r2SCAN predicts that a (11-20)-oriented trigonal SnSi2Ge3 surface (P3m1) (4.0 Å film, hydrogen-capped) has a calculated band gap of 2.30 eV.

PBE+D3(BJ) gives an Al substitutional on Zn in trigonal Hg3Zn3Se3Te2S (P31m) (1 in 9) (remark: doubtful: it includes the strain energy of another functional's geometry) a substitution energy of 0.37 eV.

vdW-DF-cx predicts that cubic Ag (Im-3m) has a volume of 17.1 Å³ per atom. Experiment gives Ag (Fm-3m) a volume of 16.87 Å³/atom (diffraction).

SevenNet-l3i5 (machine-learned potential) gives orthorhombic HfSi3O8 (Immm) a formation energy of -2.69 eV per atom.

LDA gives monoclinic NbWSe4 (Cm) (remark: doubtful: it includes the strain energy of another functional's geometry) a formation energy of -0.74 eV per atom.

r2SCAN predicts that neutral Pb on the Te site in rock-salt PbTe (Fm-3m) (32-atom cell, Te-rich) (remark: doubtful) has a formation energy of 3.41 eV.

HSE06@PBE predicts that orthorhombic HfSiO4 (Cmmm) has a calculated widest gap near the Fermi level of 3.779 eV and a calculated gap between filled and empty levels of 3.779 eV. When HfSiO4 (amorphous) is measured, the band gap is 6.0 eV.

PET-OMat-S (machine-learned potential) gives a Hf substitutional on Ti in G-phase Ti6Ni16Ge7 (1 in 6) a substitution energy of -0.44 eV.